formula & symmetry & case & observed & functional & remark & result \\
\hline
LaNi$_{2}$ & P6$_{3}$/mmc & (10$\bar{1}$0)-oriented surface, spin polarisation off & - & r2SCAN meta-GGA & - & surface energy 1.0 J/m² \\
SbSi6N7 & P31c & - & - & HSE06 hybrid DFT & - & volume 11 Å³ per atom \\
K3Ir2H9 & R-3c & - & - & r2SCAN meta-GGA & - & volume 15 Å³ per atom \\
HfTaN$_{3}$ & R$\bar{3}$ & - & - & r2SCAN meta-GGA & - & energy of formation -1.5 eV per atom \\
GaAlSiS4 & I-4 & - & - & HSE06 hybrid DFT & - & calculated band gap 3.0 eV \\
Zr$_{16}$Co$_{2}$As$_{17}$ & P$\bar{3}$m1 & - & - & r2SCAN meta-GGA & - & energy of formation -1.2 eV per atom \\
BaAgHgAlS$_{4}$ & I$\bar{4}$ & - & - & HSE06 hybrid DFT & - & calculated least direct gap 1.98 eV; calculated band gap with spin-orbit coupling 1.24 eV; density 5.17 g/cm³; energy above competing phases 22 meV/atom \\
lithium tetrabromopalladate(II) & Cmce & - & - & r²SCAN+rVV10 & - & volume 23 Å³ per atom \\
CdBe$_{3}$Te$_{4}$ & I$\bar{4}$2m & H at an interstitial site ($\mathrm{H_{i}}$) & - & the study of a defect (r²SCAN, against HSE06's band edges) & - & defect's formation energy in mid-gap, under the growth that favours it 1.46 eV \\
Y$_{5}$Zr$_{16}$N$_{24}$ & P$\bar{3}$m1 & - & - & r2SCAN meta-GGA & - & density 6.08 g/cm³; energy above competing phases 93 meV/atom; cohesive energy 6.87 eV/atom; states at Fermi level 0.23 per eV per atom \\
Hf3TaIn2B6 & P3m1 & - & - & r2SCAN meta-GGA & - & energy of formation -0.7 eV per atom \\
Th3Pd20Ge6 & Fm-3m & - & - & r2SCAN meta-GGA & - & mean surface energy of the equilibrium shape 1.16 J/m²; flatness of the equilibrium shape 1; elongation of the equilibrium shape 1; sphericity of the equilibrium shape 0.90; formation energy of a 5 nm particle -0.528 eV per atom \\
In$_{2}$Cr$_{3}$O$_{12}$ & P2$_{1}$3 & (100)-oriented surface, spin polarisation off & - & r2SCAN meta-GGA & - & surface energy 0.6 J/m² \\
Na$_{4}$Li$_{3}$Ba$_{8}$AgTe$_{8}$F$_{8}$ & Pmm2 & (011)-oriented surface & - & r²SCAN+rVV10 & - & surface energy 0.6 J/m² \\
copper pyrovanadate & P$\bar{1}$ & - & bulk modulus 67 GPa (give or take 8, at room temperature, by x-ray diffraction under pressure, on a single crystal) & r²SCAN+U+rVV10 & - & bulk modulus 36 GPa \\
Cu2WMoO8 & P-1 & - & - & HSE06 hybrid DFT & - & calculated least direct gap 3.48 eV \\
Sc$_{5}$As$_{3}$Se$_{2}$ & P$\bar{3}$m1 & (10$\bar{1}$2)-oriented surface & - & r2SCAN meta-GGA & on (10−12), with the saddle 0.22 eV below the gas & barrier to splitting gaseous NH3 in r2SCAN 0.00 eV \\
NaTlCaLu4O8 & P2/c & - & - & r2SCAN meta-GGA & - & bulk modulus 82 GPa \\
Sc$_{2}$Si$_{2}$S$_{7}$ & P2$_{1}$/c & - & - & r2SCAN meta-GGA & - & energy of formation -1.3 eV per atom \\
Hf36Al4Si16O & Cm & no spin & - & r2SCAN meta-GGA & - & calculated band gap 0.0 eV \\
strontium nickel niobate & P$\bar{3}$c1 & - & - & r²SCAN+U & - & largest atomic moment 1.71 μB; magnetisation 0.00 T; lead of parallel spins over the best other order -2 meV per magnetic atom \\
SrY$_{2}$Te$_{4}$ & I$\bar{4}$2d & - & - & DD-RSH-CAM with spin-orbit coupling & - & calculated band gap 1.6 eV \\
MgIrAl$_{2}$ & P4/mmm & - & - & r²SCAN+rVV10 & - & bulk modulus 108 GPa \\
Mg$_{3}$Cd$_{5}$O$_{8}$ & R$\bar{3}$m & - & - & r2SCAN meta-GGA & - & energy of formation -1.8 eV per atom \\